Formula & Space group & Case & observed & Functional & Volume [Å³ per atom] \\
\hline
Rh$_3$NiGa$_2$ & P-3m1, no. 164 & - & - & BEEF-vdW & 13.7 \\
Mg2Sc2O5 & P63/mmc & - & - & r²SCAN & 12.2 \\
CrMn$_3$Ni$_2$ & Amm2, no. 38 & +2.4% (001) biaxial strain & - & GGA-PBEsol & 10.7 \\
Ca$_2$Mg$_3$Cu$_2$ & C2/m, no. 12 & - & - & r²SCAN & 22.8 \\
Hf$_2$MoSiC$_4$ & P3m1, no. 156 & P3m1 ordered phase, 10% dissimilar pairs & - & r²SCAN & 13.7 \\
ScAgZn$_4$ & P6$_3$mc, no. 186 & - & - & r2SCAN-L & 16.0 \\
RbYbSe$_2$ & P6$_3$/mmc, no. 194 & - & - & PET-OMat-S (machine-learned potential) & 30.2 \\
C$_{10}$H$_4$Cl$_2$N$_4$Se$_4$ & P2$_1$/c, no. 14 & - & - & rVV10 & 14.5 \\
MoIr & Pm-3m, no. 221 & - & MoIr (Pmma): volume = 14.64 Å³/atom (diffraction) & r²SCAN & 15.3 \\
calcium stannate (CaSnO$_3$) & P4/mbm, no. 127 & - & CaSnO3 (Pm-3m): volume = 10.97 Å³/atom (diffraction) & MACE-MPA-0 (machine-learned potential) & 13.0 \\
SiN2 & Pa-3 & +2.4% biaxial strain in the (001) plane & - & PET-OMAD-S+D3(BJ) (machine-learned potential) & 7.5 \\
ZnAu$_2$Ga & P6$_3$/mmc, no. 194 & at a pressure of 10 GPa & - & GGA-PBEsol & 16.2 \\